Simulation summary

Within DFT-PBEsol, Si substituting for Al (4-fold site) in MgAl2O4 [R3m] (1 in 8) is found to have a net spin moment of the cell of 0.998 μB and a largest spin moment on one atom of 0.288 μB.
A tantalum atom occupying a tungsten lattice site (site 2 of 2) in NbW2ReS8 [Pmm2] (substituted fraction x = 1/4) was studied in vdW-DF-C09 (remark: doubtful: it includes the strain energy of another functional's geometry), where its substitution energy equals -0.6 eV.
Within DFT-PBEsol, a tin atom occupying an indium lattice site in InAl2GaO6 [R3] (substituted fraction x = 1/4) (remark: doubtful: it includes the strain energy of another functional's geometry) is found to have a substitution energy of 1.6 eV.
The (100) surface of Ca4Bi2O [I4/mmm] (7.0 Å film) was studied in SevenNet-0 (machine-learned potential), where its surface energy equals 0.6 J/m².
Within PET-MAD-S 1.6 (machine-learned potential), the (10-10) surface of PtAu [R-3m] (6.5 Å film) is found to have a surface energy of 1.4 J/m².
AlAs was studied in HSE06@PBE, where its calculated band gap equals 2.1 eV. Experiment gives AlAs (F-43m) a band gap of 2.16 eV.
Sb substituting for Se (next to 3 Ga) in In3GaTe2Se2 [P3m1] (1 in 8) was studied in PBE+D3(BJ), where its lattice constant a equals 4.141 Å, its lattice constant c equals 16.90 Å, its mean distance from the doped site to its 3 nearest neighbours equals 2.667 Å and its change in volume per atom equals 0.529 %.
Within DFT (LDA), NbP [I4_1md] is found to have a formation energy of -1.1 eV per atom.
MoPtS3Se [Pm] was studied in optB88-vdW (remark: doubtful: it includes the strain energy of another functional's geometry), where its formation energy equals -0.5 eV per atom.
A (010) film of MgZn2O3 (approximately 15 Å thick, {110} in cubic notation, with cobalt replacing the outermost zinc) was studied in DFT-PBE, where its ionization energy equals 5.0 eV.
Within DFT-PBE, the full-Heusler NbFe2Al (110) surface (thickness t = 10.5 Å) (remark: doubtful) is found to have a work function of 4.5 eV.
GaIn2P2As [P3m1] was studied in DFT (LDA), where its lattice constant a equals 4.073 Å and its lattice constant c equals 9.982 Å.
Neutral antisite selenium on the sulfur sublattice (site 2 of 3) in Zn5S3Se2 [Cm] (30-atom supercell, referenced to the pure elements) was studied in DFT-PBE (remark: doubtful: it includes the strain energy of another functional's geometry), where its formation energy equals 0.4 eV.
the CsTlP2S6 (100) surface [Imm2] (thickness t = 7.1 Å) was studied in DFT-PBEsol, where its surface energy equals 0.1 J/m².
Within PBE0@PBE, zinc-blende SiGe is found to have a calculated smallest direct gap of 3.063 eV.
the Ag (001) surface (thickness t = 8.2 Å) was studied in PET-OMAD-S (machine-learned potential), where its surface energy equals 1.2 J/m². As measured, Ag (Fm-3m) has a mean surface energy of 1.14 J/m² (crystal-vapor).
Within DFT-PBEsol, PtCu [C2/m] is found to have a formation energy of -0.1 eV per atom.
A neutral sodium vacancy in ilmenite NaSbO3 (40-atom supercell, referenced to the pure elements) was studied in PET-OMat-S+D3(BJ) (machine-learned potential), where its formation energy equals 4.7 eV.
Within r²SCAN+D3(BJ), TiGeSi [Fdd2] is found to have a density of states within about 0.4 eV of the Fermi level of 0.325 states/eV per atom.
Within DFT (r2SCAN), Li4Zn4As3P [P-43m] is found to have a formation energy of -0.6 eV per atom.
Within PBE+D3(BJ), a sheet of beta-PbO [Pbcm] (2 layers) is found to have a mean distance to the nearest neighbour of 2.253 Å, a height between the outermost atoms of 8.642 Å and a mean spacing of the layers of 5.916 Å.
Within PET-MAD-S 1.6 (machine-learned potential), YScAlInN4 [Pmm2] (remark: doubtful: the cell and its end members may not have kept one structure) is found to have an energy of mixing from YScIn2N4 and YScAl2N4 in the Pmm2 structure of 86.54 meV/atom.
Within DFT-PBE, the (110) surface of fluorite-type CoSi2 [Fm-3m] (9.4 Å film) is found to have a work function of 4.7 eV. As measured, CoSi2 (Fm-3m) has a work function of 4.77 eV (photoemission in ultrahigh vacuum).
Within MACE-MPA-0 (machine-learned potential), MnFeCo2 [Imm2] is found to have a lowest optical phonon at the zone centre (negative if imaginary) of 108.0 cm⁻¹.
Within r²SCAN+rVV10, a sheet of BiSbSeTe2 [C2/m] (3 layers) is found to have an ionization energy of 4.9 eV.
Within LAK, the (100) surface of Al6P3As2Sb [C2] (6.0 Å film) (remark: doubtful: it includes the strain energy of another functional's geometry) is found to have a surface energy of 1.0 J/m².
TaSbO5 [Pm] was studied in MACE-MPA-0 (machine-learned potential) (remark: doubtful), where its volume equals 14 Å³ per atom.
A sheet of SiSSe [P3m1] (1 layer) was studied in DFT (LDA), where its electron effective mass equals 0.24 electron masses.
Within DFT (r2SCAN), the GaAlNP (11-20) surface [P3m1] (thickness t = 7.0 Å) is found to have an electron affinity of 4.1 eV.
Within DFT (LDA), a sheet of Mo2SSe3 [Cm] (layer number N = 1) (remark: doubtful) is found to have an electron affinity of 4.0 eV.
A neutral tantalum vacancy in TaNbS4 [P6_3/mmc] (36-atom supercell, referenced to the pure elements) was studied in PET-OMAD-S (machine-learned potential) (remark: doubtful: it includes the strain energy of another functional's geometry), where its formation energy equals 5.4 eV.
Neutral interstitial carbon in YCBr [C2/m] (24-atom supercell, referenced to the pure elements) was studied in PET-OMat-S (machine-learned potential) (remark: doubtful: it includes the strain energy of another functional's geometry), where its formation energy equals 2.4 eV.